DFT results

| formula | symmetry | system | method | remark | IP [eV] | experimental value |
|---|---|---|---|---|---|---|
| wurtzite InN | P63mc | (10-10) surface, 12.4 Å film | r²SCAN | - | 5.23 | - |
| SnGe | F-43m | (110) surface, 8.6 Å film, hydrogen-capped | r²SCAN | - | 4.63 | - |
| monoclinic Hf2ZrSe6 | #12 | freestanding sheet, layer number N = 1 | rev-vdW-DF2 | - | 5.78 | - |
| tetragonal ordered Zr0.5Ti0.5O2(100) slab | #119 | 7.8 Å thick film | GGA-PBEsol | - | 6.82 | - |
| LiBO2 | P21/c | (010) surface, 10.9 Å film | LDA | - | 6.71 | - |
| rhombohedral Li2MgSnGe2(11-20) slab | #160 | 4.5 Å thick film | GGA-PBE | - | 3.90 | - |
| InSb-I(110) slab | - | 9.2 Å thick film | GGA-PBEsol | - | 4.58 | ionisation energy 4.77 eV (single crystal, (110) face, photoelectric threshold) |
| ilmenite-type LiNbO3 | R-3 | (10-11) surface, 17.3 Å film | rev-vdW-DF2 | - | 7.70 | - |
| monoclinic Sn4SSe2Te | #6 | freestanding sheet, 2 layers thick | LDA | - | 4.36 | - |
| wurtzite ZnO | P63mc | (10-10) surface, 11.2 Å film | HSE06@PBE | - | 7.34 | ionisation energy 7.82 eV ((10-10) face) |
| cubic Li2O(110) slab | #225 | 11.5 Å thick film | PBE+D3(BJ) | - | 4.85 | - |
| monoclinic ordered Hf0.5Zr0.5Se2 | #12 | freestanding sheet, layer number N = 1 | PBE+D3(BJ) | - | 5.49 | - |
| beta-Ga2O3 | C2/m | (100) surface, 12.1 Å film | HSE06@PBE | - | 8.40 | - |
| wurtzite Si0.5Ge0.5(11-20) slab | - | 7.8 Å film with H-terminated surfaces | HSE06@PBE | - | 5.14 | - |
| BiSbSeTe2 | C2/m | sheet, 1 layer | PBE+D4 | - | 5.15 | - |
| rhombohedral InGaSbBi(11-20) slab | #160 | 4.5 Å thick film | GGA-PBEsol | - | 4.65 | - |
| α-PbO2-type GeO2 | Pbcn | (100) surface, 6.5 Å film | GGA-PBEsol | - | 8.44 | - |
| monoclinic BiSb3S3Te3 | #8 | freestanding sheet, layer number N = 1 | PBE+D3(BJ) | doubtful | 5.22 | - |
| hexagonal CsCdBr3(10-10) slab | - | 13.2 Å thick film | LDA | - | 5.95 | - |
| monoclinic NaLiAl2O4(010) slab | #12 | 7.1 Å thick film | PBE+D2 | - | 5.25 | - |
| CdSe | - | (10-10) film, about 8 Å thick, with S for the outermost Se | rVV10 | - | 6.05 | - |
| trigonal BaSrHgAs2(11-20) slab | #156 | 9.2 Å thick film | GGA-PBE | - | 3.83 | - |
| B2 KCl(110) slab | - | 10.9 Å thick film | GGA-PBE | - | 5.57 | KCl (Fm-3m): ionisation energy 8.6 eV (slow-electron absorption) |
| ZrSiN2F2 | - | slab model of the (010) surface, around 7 Å in thickness, indices relative to the ordered structure's axes, outermost F exchanged for Cl | GGA-PBEsol | - | 5.89 | - |
| C | - | O at a substitutional site in a sheet, 1/32 substitution | PBE+rVV10L | - | 4.00 | - |
| trigonal GaAl5N6(10-10) slab | #157 | 14.1 Å thick film | HSE06@PBE | - | 6.77 | - |
| CaMgS2 | R-3m | (11-20) surface, 3.8 Å film | HSE06@PBE | - | 5.74 | - |
| Pb3SSe2 | Immm | (001) surface, 19.2 Å film | HSE | - | 4.83 | - |
| diamond-cubic Ge(001) slab | #227 | 13.0 Å film with H-terminated surfaces | GGA-PBE | - | 4.64 | - |
| CaI2 | Pnnm | (001) surface, 9.1 Å film | PBEsol+D3(BJ) | - | 6.07 | - |
| tetragonal zircon BiVO4 | I41/amd | (110) surface, 10.5 Å film | BLYP | - | 7.51 | - |
| tetragonal HfO2(100) slab | #137 | 9.0 Å thick film | r²SCAN | - | 5.29 | - |